## HfCuTlTe$_3$ (Cmcm, no. 63)
DFT-HSE06 results
calculated least direct gap: 0.48 eV

## KNH$_2$ (potassamide) (P2$_1$/m, no. 11)
DFT-HSE06 results
calculated least direct gap: 3.68 eV

## Ba$_4$SbAsO (I4mm, no. 107)
DFT-HSE06 results
calculated least direct gap: 1.20 eV

## WNaB$_3$O$_8$ (P1, no. 1)
DFT-HSE06 results
calculated least direct gap: 4.72 eV

## Mo$_2$TbLiO$_8$ (I$\bar{4}$, no. 82)
DFT-HSE06 results
remark: 4f levels left out
calculated least direct gap: 4.63 eV

## LiGaH$_4$ (lithium tetrahydrogallate) (I4$_1$/a, no. 88)
DFT-HSE06 results
calculated least direct gap: 4.87 eV

## TaNaB$_2$O$_6$ (Cm, no. 8)
DFT-HSE06 results
calculated least direct gap: 5.96 eV
density: 4.02 g/cm³
energy above competing phases: 34 meV/atom

## Ga2Si4O11 (P1)
DFT-r2SCAN results
calculated least direct gap: 5.15 eV

## SnHf$_2$Rb$_2$O$_7$ (P$\bar{1}$, no. 2)
DFT-HSE06 results
calculated least direct gap: 4.99 eV

## Cs$_2$GeI$_4$ (Fmm2, no. 42)
DFT-HSE06 results
calculated least direct gap: 1.46 eV

## Li5AgAs2 (I-42d)
DFT-HSE06 results
calculated least direct gap: 1.56 eV
density: 4.12 g/cm³
energy above competing phases: 21 meV/atom

## PbO (plumbous oxide) (P2$_1$/m, no. 11)
DFT-HSE06 results
calculated least direct gap: 3.22 eV
observed: PbO (P4/nmm): smallest direct gap = 2.84 eV (300 K, optical absorption)